DFT results

BaCaHf₂O₆ [P4/mmm] / SevenNet-l3i5 (machine-learned potential) / volume: 14.3 Å³/atom
HfSnSe₄ [Cmmm] / PBEsol / volume: 26.3 Å³/atom
Mo₄SSe₆Te [Pm], uniaxial strain ∥ [010]: +3% / GFN1-xTB (tight binding) (remark: doubtful: it relaxed to a cell whose proportions differ from the given one's by over 8%) / volume: 20.2 Å³/atom
AsSbSTe₂ [R3m], P = 4 GPa / r²SCAN+rVV10 / volume: 25.4 Å³/atom
CdHgCa2S4 [P3m1] / r2SCAN / volume: 28.3 Å³/atom
IrCu₂Al₃ [Fmm2] / PET-MAD-S 1.6 (machine-learned potential) / volume: 13.7 Å³/atom
IrPtGe2 [Pmc21] / PBE / volume: 16.4 Å³/atom
Sr₃TiRuO₇ [I4mm], (110) in-plane biaxial strain of -3% / PBEsol / volume: 12.2 Å³/atom
KNaMnO₃ [Cmcm] / PBE+U / volume: 14.4 Å³/atom
YInGa₂O₆ [R3] / MACE-MPA-0 (machine-learned potential) / volume: 12.0 Å³/atom
6H-ZnS, P63mc (form 1) before relaxation / LDA / volume: 19.0 Å³/atom; vs experiment: ZnS (8-layer polytype, P63mc): volume 19.71 Å³/atom (diffraction)
Al10P8SbAs [Pm] / PET-MAD-S 1.6+D3(BJ) (machine-learned potential) / volume: 21.2 Å³/atom
Pb₂ZrTiO₆ [R3m] / r2SCAN / volume: 13.5 Å³/atom
BaH₂ [Fm3̄m] / PBE / volume: 21.1 Å³/atom; vs experiment: BaH2 (Pnma): volume 18.54 Å³/atom (diffraction)
NbMo₃S₇Se [P3m1] / PBE+D3(BJ) / volume: 17.9 Å³/atom
ScAgF₄ [R3̄m] / optB88-vdW / volume: 13.3 Å³/atom
cubic perovskite AgTaO₃ / PBEsol / volume: 12.4 Å³/atom; vs experiment: AgTaO3 (R3c): volume 12.10 Å³/atom (diffraction)
Li [Im-3m] / PBE / volume: 20.3 Å³/atom; vs experiment: volume 21.63 Å³/atom (293 K, diffraction)
Tm3Fe2Zn2 [Pnma] / PBE / volume: 19.6 Å³/atom
InY₃Al₂N₆ [P3m1] / PBEsol / volume: 14.9 Å³/atom
PbY₂Ta₂O₉ [I4/mmm], P = 4 GPa / r2SCAN / volume: 13.1 Å³/atom
TiVFe₂ [P4/mmm], uniaxial strain ∥ [001]: +1.2% / PBEsol / volume: 11.9 Å³/atom
ZrTi₃N₄ [C2/m], uniaxial strain ∥ [001]: -1.5% / WC / volume: 10.0 Å³/atom
Ni4O5 [Cmcm] / PBEsol / volume: 8.6 Å³/atom
HfGeSi₂O₈ [Cmm2] / AM05 / volume: 9.5 Å³/atom
marcasite-type RuTe₂ / PET-MAD-S 1.6 (machine-learned potential) / volume: 23.1 Å³/atom; vs experiment: volume 22.66 Å³/atom (diffraction)
Sn2SeTe [R-3m] / PBE / volume: 30.3 Å³/atom
Zr₂TiO₆ [I4/mmm] / SevenNet-l3i5 (machine-learned potential) / volume: 10.8 Å³/atom
YScIn₂N₄ [Cm] / r2SCAN / volume: 12.9 Å³/atom
Sr₂HfRuO₆ [I4/m], (100) in-plane biaxial strain of +1% / MACE-MPA-0 (machine-learned potential) / volume: 13.4 Å³/atom
Sn2Si3C4Ge [Cm], +1% biaxial strain in the (001) plane / PBEsol / volume: 14.6 Å³/atom
GeSi₂O₆ [C2], uniaxial strain ∥ [010]: +1.5% / PBE / volume: 13.8 Å³/atom